Simulation summary

compound; space group; method; cell volume per atom [Å^3/atom]; expt.
Ba2Rh3Ir; R-3m; GGA-PBEsol; 19.5; -
TlCuZr2Se4; R3m; r²SCAN; 24.0; -
ErCoGe2; Cmcm; r²SCAN; 17.1; -
pabstite (BaSnSi3O9); -; r²SCAN; 13.9; volume 13.77 Å³/atom (diffraction)
LuInO3; R-3; GGA-PBEsol; 13.1; -
ThOI2; C2/m; r2SCAN+rVV10; 33.9; -
NpAs; R-3m; r²SCAN; 26.4; NpAs (Fm-3m): volume 24.67 Å³/atom (diffraction)
cubic CaSiO3 perovskite; Pm-3m; r²SCAN; 9.1; CaSiO3 (P-1): volume 12.18 Å³/atom (diffraction)
TiOBr; Pmmn; HSE06+D3; 18.1; TiOBr (P21/m): volume 18.60 Å³/atom (18 K, diffraction)
YHfSi; I4/mmm; r²SCAN; 22.4; -
Li2ZnGeS4; Pc; r²SCAN; 20.1; volume 19.84 Å³/atom (296 K, diffraction)
Ti3Ru4PtGe2; R-3m; r²SCAN; 14.2; -
LaCuAl3; I4mm; r²SCAN; 19.6; -
MgGe14MoO32; Cmmm; r2SCAN+rVV10; 9.4; -
SrGeN2; I-42d; r²SCAN; 14.3; -
Cs3BiTe4; P1; r2SCAN+rVV10; 45.0; -
CaPrMg4; P4/nmm; r²SCAN; 27.4; -
Ba3Ag4S5; P-1; r2SCAN+rVV10; 25.6; -
Ba3Ir2Ga; P-31m; r²SCAN; 31.2; -
Zr3Mo2Si3; P63/mcm; r²SCAN; 17.0; -
PdPb2; Fm-3m; r2SCAN+rVV10; 25.1; PdPb2 (I4/mcm): volume 22.95 Å³/atom (diffraction)
ThRu2Ge2; I4/mmm; r²SCAN; 18.2; -
LaRh; P63/mmc; GGA-PBE; 25.1; -
LiGa3O5; Cm; r²SCAN; 9.9; -